First-principles data

When CsBe2(BO3)F2 (R32) is calculated with r2SCAN, the average volume per atom is 13.6 Å3/atom. When it is measured, the volume is 13.58 Å³/atom (293 K, diffraction).

When GdPd2Au2 (Cmmm) is calculated with r2SCAN, the average volume per atom is 18.0 Å3/atom.

We ran r2SCAN on Ti3SiC (Pm-3m) and found that its average volume per atom is 13.9 Å3/atom.

We ran r2SCAN on Ta3NbC4 (Pm-3m) and found that its average volume per atom is 11.1 Å3/atom.

When SrMn5O6 (P31m) is calculated with PBE+U, the average volume per atom is 15.0 Å3/atom.

When B4SeS3 (R3m) is calculated with r2SCAN+rVV10, the average volume per atom is 14.3 Å3/atom.

We ran PBE on Cs2MoO4 (Cmcm) and found that its average volume per atom is 25.9 Å3/atom. When Cs2MoO4 (Pnma) is measured, the volume is 23.15 Å³/atom (diffraction).

When K2Cu3Mn3O12 (P2) is calculated with r2SCAN+U, the average volume per atom is 13.8 Å3/atom.